Simulation summary

Task: estimate the r2SCAN+rVV10 result for BeSnAsP (space group Cc).
Answer: net magnetization 0.0 μ_B/atom

Q: What does r2SCAN+rVV10 give for AgCd2GaSe2S2 (space group Cm)?
A: The heat of formation is -0.6 eV atom⁻¹.

Task: estimate the DFT (r2SCAN) result for the (210) surface of CaAu3Sn2 (space group Pnma).
Answer: workfunction 3.5 eV

Task: estimate the r2SCAN+rVV10 result for BaMg2In2 intermetallic (space group I4/mmm).
Answer: area fraction of {001} facets in the Wulff shape 0.7 %

Q: What does DFT (r2SCAN) give for zinc aluminum sulfide (Zn3Al2S6) (space group C2)?
A: The density is 3.28 g cm⁻³, the decomposition energy ΔEd (compound minus competing phases) is 20 meV per atom and the atomization energy per atom is 3.76 eV atom⁻¹.

Q: What does DFT (r2SCAN) give for CdAlSbSe (space group Pmn2_1)?
A: The heat of formation is -0.5 eV atom⁻¹.

Task: estimate the r2SCAN+U result for magnesium platinum molybdenum oxide (Mg7PtMo16O32) (space group P1).
Answer: density 5.86 g cm⁻³ and decomposition energy ΔEd (compound minus competing phases) 71 meV per atom

Q: What does HSE06, as a correction to r2SCAN+rVV10 give for Zn2Sn2AsP3(11-1) (space group C2)?
A: The ionization energy I from DFT-HSE06 is 5.44 eV and the EA (HSE06, most stable surface) is 3.99 eV.

Task: estimate the DFT (r2SCAN) result for the (001) surface of strontium copper silicide (SrCu9Si4) (space group I4/mcm) (remark: on (001), C next to Cu and Sr, O to Cu and Si, at a higher saddle than the lowest, with the bond at 1.80 Å).
Answer: ETS(CO2 dissociation, r²SCAN) 0.06 eV

Task: estimate the r2SCAN+rVV10 result for defect chalcopyrite ZnGa2Se4(100).
Answer: specific surface energy 0.7 J/m^2

Task: estimate the DFT (LDA) result for titanium niobium carbide (TiNb3C4) (space group Cmmm).
Answer: net magnetization 0.0 μ_B/atom

Q: What does r2SCAN+rVV10 give for BaSb2S4 (space group P2_1/c)?
A: The net magnetization is 0.0 μ_B/atom.

Task: estimate the DFT-PBEsol result for UCo2 intermetallic (space group Fd-3m).
Answer: volume 13 Å3/atom
As measured, it has a volume of 14.16 Å³/atom (diffraction).

Task: estimate the r2SCAN (on a learned potential's structures, which DFT didn't relax again where its forces were small, with any size correction from that potential's own relaxations) result for YRhO3 (space group Pnma).
Answer: interstitial Cu migration barrier along the lowest-energy path 0.633 eV

Q: What does DFT (r2SCAN) give for the (107) surface of Ca4Mg3 intermetallic (space group I4/mmm)?
A: The workfunction is 3.2 eV.

Q: What does r2SCAN+rVV10 give for TiSi2O6 (space group C2)?
A: The net magnetization is 0.0 μ_B/atom.

Q: What does DFT (r2SCAN) give for the (001) surface of ScCu5Ga7 (space group Imm2) (remark: on the ScGa4 side of (001), C next to Sc, H to Ga and Sc)?
A: The Ea(CH4* dissociation, r2SCAN) is 1.34 eV, the r2SCAN CH4(g) dissociative chemisorption barrier is 1.138 eV, the CH4 dissociated-state energy with the fragments next to each other (r2SCAN meta-GGA) is 0.93 eV and the ETS(CH4 dissociation, r²SCAN) is 1.14 eV.

Q: What does r2SCAN+rVV10 give for Ba2CdTeO6 (space group Fm-3m)?
A: The heat of formation is -2.3 eV atom⁻¹.

Q: What does r2SCAN+rVV10 give for a neutral Te vacancy in zinc manganese telluride (ZnMn3Te4) (space group P-43m) (Te-rich growth conditions)?
A: The energy of formation is 3.6 eV.

Q: What does hybrid DFT (HSE06) give for lanthanum yttrium aluminum oxide (La7YAl8O24) (space group Pm-3m)?
A: The calculated VBM–CBM gap is 4.8 eV.

Task: estimate the DFT (r2SCAN) result for MgAg7 intermetallic (space group Fm-3m).
Answer: bulk modulus B0 95 GPa

Q: What does DFT (r2SCAN) give for MoRu3 intermetallic (space group P-6m2)?
A: The bulk modulus B0 is 315 GPa.

Q: What does DFT (r2SCAN) give for CeIrPH (space group P4/nmm)?
A: The largest local moment is 0.88 Bohr magnetons, the saturation magnetisation μ_0M_s is 0.00 T, the Fermi-level spin polarization magnitude is 0.00 % and the energy change from FM to the most stable non-FM ordering is -15 meV per magnetic atom.

Task: estimate the a search for surface states (r2SCAN+rVV10) result for Ag2CdSiTe4 (space group I-42m).
Answer: calculated in-gap extent of unoccupied surface states below the bulk CBM 0.00 eV, calculated extent of occupied surface states into the band gap 0.00 eV and calculated energy range of the band gap covered by surface states 0.00 eV